With r²SCAN, we obtain for YMg<sub>2</sub>La [#225] a density of states within about 0.2 eV of the Fermi level of 1.098 states/eV per atom and a mean Fermi velocity of 3.048 10⁵ m/s.
With r2SCAN0, we obtain for SeO<sub>2</sub> [#19] (at 1 GPa) a calculated band gap of 5.82 eV.
With GW (G0W0 from r2SCAN), we obtain for MgAl<sub>10</sub>O<sub>16</sub> [#160] (-1.6% uniaxial strain along [1-100]) a calculated smallest direct gap of 7.762 eV.
With HSE06+D3(BJ), we obtain for C6H3Cl2NO2 [P21/m] (at 2 GPa) a volume of 11.3 Å³ per atom. Experiment gives C6H3Cl2NO2 (P21/m) at ambient pressure a volume of 13.26 Å³/atom (293 K, diffraction).
With HSE, we obtain for CsLiZrF6 [P312] (-3% biaxial strain in the (0001) plane) a calculated band gap of 9.17 eV.
With r²SCAN, we obtain for ordered Mg<sub>0.25</sub>Hg<sub>0.5</sub>Zn<sub>0.25</sub>Te [#25] (-3% uniaxial strain along [001]) a volume of 33.0 Å³ per atom.
Calculations on RuCo<sub>6</sub> [#12] (+1% biaxial strain in the (100) plane) with MACE-MPA-0 (machine-learned potential) yield an energy relative to the unstrained cell of 2.142 meV/atom and a mean in-plane stress, positive in tension of 2.942 GPa.
With GGA-PBEsol, we obtain for NbMoAuAl<sub>5</sub> [#25] a bulk modulus of 149 GPa.
With GGA-PBEsol, we obtain for IrPtAg<sub>3</sub>Al<sub>5</sub> [#99] a density of states within about 0.2 eV of the Fermi level of 0.306 states/eV per atom.
Calculations on Br<sub>3</sub>F [#36] (at 2 GPa) with r2SCAN+D3(BJ) yield a mean electron effective mass of 0.49 electron masses.
Calculations on CsMg4SbAs2 [P4/mmm] (+2% biaxial strain in the (100) plane, other dimensions held) with HSE yield a mean electron effective mass of 0.21 electron masses.
With r2SCAN+D3(BJ), we obtain for ordered WS<sub>1.5</sub>Se<sub>0.5</sub> [#8] (+1.2% biaxial strain in the (100) plane) a longest distance from W to its first shell of neighbours of 2.537 Å and a strain normal to the (100) plane of -0.635 %.
With LAK, we obtain for SiCoGe [#62] (remark: doubtful: it includes the strain energy of another functional's geometry) a formation energy of 0.26 eV per atom.
Calculations on Mg<sub>2</sub>SnCdSe<sub>4</sub> [#12] (-1.5% biaxial strain in the (010) plane) with GGA-PBEsol (remark: doubtful: the gap is so narrow that the bands may be inverted) yield a mean electron effective mass of 0.25 electron masses.
With r²SCAN, we obtain for CsYO<sub>2</sub> [#194] (at 10 GPa) an elastic constant C33 of 210.1 GPa, an elastic constant C44 of 38.51 GPa, a Poisson's ratio (Hill average) of 0.306, a longitudinal speed of sound in a polycrystal of 5.772 km/s, a transverse speed of sound in a polycrystal of 3.051 km/s and an elastic Debye temperature of 396.0 K.
With PBEsol+DMFT, we obtain for TiCo<sub>5</sub> [#216] (on the lattice of HfCo5) a largest lasting moment of a d shell in the paramagnet of 1.516 μB and a largest instantaneous moment of a d shell of 1.834 μB.
With HSE, we obtain for In<sub>6</sub>WO<sub>12</sub> [#148] (+2.4% biaxial strain in the (10-10) plane) a calculated band gap of 3.43 eV.
With GFN1-xTB (tight binding), we obtain for SnSi<sub>4</sub>C<sub>3</sub>Ge<sub>2</sub> [#44] (+1% biaxial strain in the (100) plane, other dimensions held) a density of states within about 0.2 eV of the Fermi level of 0.155 states/eV per atom, an energy relative to the unstrained cell of 1.617 meV/atom and a mean in-plane stress, positive in tension of 1.473 GPa.
With HSE06+D3(BJ), we obtain for Ti4S6TeSe [P1] a calculated smallest direct gap of 0.773 eV.
Calculations on ZrGe [Pnma] with rMS-RPBEl yield a density of states within about 0.2 eV of the Fermi level of 0.238 states/eV per atom.
With r²SCAN, we obtain for Nb<sub>2</sub>MnFeIr<sub>2</sub>Al<sub>2</sub> [#115] (-0.75% biaxial strain in the (001) plane) a volume of 14.1 Å³ per atom.
With HSE, we obtain for MgAu<sub>2</sub>Zn<sub>6</sub> [#12] a density of states within about 0.2 eV of the Fermi level of 0.237 states/eV per atom.
With AM05, we obtain for MgPd<sub>2</sub>Ag [#225] a formation energy of -0.41 eV per atom.
Calculations on Hf<sub>4</sub>MoGa [#124] with r²SCAN yield a bulk modulus of 129 GPa.
Calculations on BaLaAlS<sub>4</sub> [#11] with HSE yield a calculated smallest direct gap of 2.963 eV.
Calculations on Ac<sub>2</sub>HfN<sub>2</sub>S<sub>2</sub> [#139] (+1.5% uniaxial strain along [001]) with r²SCAN yield a volume of 20.4 Å³ per atom.
Calculations on Sc4CoCu3 [P4/mmm] with GGA-PBEsol yield a density of states within about 0.2 eV of the Fermi level of 0.757 states/eV per atom, a spin polarisation near the Fermi level of -1.12 %, a magnetocrystalline anisotropy (positive for an easy axis) of 0.002 meV/atom, a magnetocrystalline anisotropy per volume (positive for an easy axis) of 0.019 MJ/m³, an orbital moment of the most magnetic element of 0.032 μB and a shear modulus (Hill average) of 44.67 GPa.
With SCAN, we obtain for NaAlSiSe<sub>4</sub> [#82] a calculated smallest direct gap of 3.272 eV.
With BEEF-vdW, we obtain for ordered ZrTe<sub>0.5</sub>Se<sub>0.5</sub> [#187] a density of states within about 0.2 eV of the Fermi level of 0.386 states/eV per atom and a mean Fermi velocity of 3.374 10⁵ m/s.
Calculations on FeCo<sub>4</sub>Sn<sub>5</sub> [#123] with PET-OMat-S (machine-learned potential) yield a volume of 15.7 Å³ per atom.
With GGA-PBEsol, we obtain for Sc3CoAg2 [P4/mmm] (+2.25% biaxial strain in the (001) plane) (remark: doubtful) an energy relative to the unstrained cell of 5.991 meV/atom.
With vdW-DF-C09, we obtain for MgCd<sub>2</sub>Te<sub>3</sub> [#8] (Cm order) (remark: doubtful: it includes the strain energy of another functional's geometry) an energy relative to the Cc order of -0.383 meV/atom.